Crystal  Space group  System  Functional  E_form [eV per atom]  expt.
GdAg15Al7[BO3(OH)](BO4)7  P1  -  r2SCAN meta-GGA  -1.88  -
Ni2B  Fm-3m  -  r2SCAN meta-GGA  -0.25  Ni2B (tetragonal, I4/mcm): formation enthalpy -63.8 kJ/mol (298 K)
monoclinic Ag₈Cu₈Al₁₆GeS₃₁  Cm  -  r2SCANh  -0.90  -
K2Li3MnO4  I41/acd  -  r2SCANh  -1.87  -
NiPdAu5CdIn  P1  -  r2SCAN meta-GGA  -0.12  -
orthorhombic ScB₂C  Pbam  -  r2SCAN meta-GGA  -0.66  -
monoclinic W₃TeS₅  Pm  -  r2SCAN+rVV10  -0.76  -
monoclinic Zn₂As₂O₇  P2₁/c  -  r2SCAN meta-GGA  -1.45  -
cubic In₃O₄  Fd3̄m  -  DFT (PBEsol)  -1.48  -
orthorhombic Ca₉In₂O₁₂  Cmcm  -  r2SCAN meta-GGA  -2.90  -
orthorhombic RbKBa₄SbAsO₂  Pmma  -  r2SCAN+rVV10  -1.70  -
rhombohedral Sb2Se3  R-3m  -  r2SCAN+rVV10  -0.27  Sb2Se3 (Pnma): formation enthalpy -127.9 kJ/mol (powder, 298.15 K, direct-synthesis block calorimetry)
BaCaO2  Pnma  -  r2SCAN0  -2.92  -
tetragonal ScTaAl₂  P4/mmm  -  r2SCAN meta-GGA  -0.36  -
rhombohedral BaCN₂  -  NM calculation  r2SCAN meta-GGA  -0.89  BaCN2 (phase not stated): formation enthalpy -63.8 kcal/mol (298 K)
tetragonal CsFe₁₄Co₁₂Ga₄  P4/mmm  -  r2SCAN meta-GGA  -0.14  -